Simulation summary

PET-OMat-S (machine-learned potential) run on orthorhombic Al8Cu2Ni5Ru (space group Cmmm, No. 65) finished: formation energy = -0.56 eV/atom
HSE06@PBE run on monoclinic Ge5Si7 (space group Cm, No. 8) finished: calculated smallest direct gap = 1.218 eV
DFT (PBEsol) run on MnCoPt (space group I4mm), +1.5% biaxial strain in the (100) plane finished: volume = 12.6 Å³/atom
DFT (PBE) run on tetragonal InAuMn2 (space group P4/mmm, No. 123), +2% biaxial strain in the (110) plane, other dimensions held finished: net magnetic moment = 0.00 μB/atom
PET-OMat-S (machine-learned potential) run on hexagonal WP (space group P-6m2, No. 187), -3% biaxial strain in the (0001) plane finished: energy relative to the unstrained cell = 32.14 meV/atom, mean in-plane stress, positive in tension = -11.72 GPa
DFT (PBEsol) run on Ag2PbSnTe4 (space group I-4), +0.8% biaxial strain in the (001) plane finished: lattice constant a = 6.565 Å, lattice constant c = 13.27 Å, density = 6.111 g/cm³, mean distance to the nearest neighbour = 2.804 Å, shortest distance from Te to its first shell of neighbours = 2.748 Å, longest distance from Te to its first shell of neighbours = 3.108 Å
DFT (PBEsol) run on M'-YTaO4 (space group P2/c), started as Pc finished: volume = 12.1 Å³/atom; vs measured: volume 12.21 Å³/atom (diffraction)
PET-OMAD-S (machine-learned potential) run on monoclinic HgCd3STe3 (space group Pm, No. 6), -0.5% biaxial strain in the (100) plane finished: volume = 31.6 Å³/atom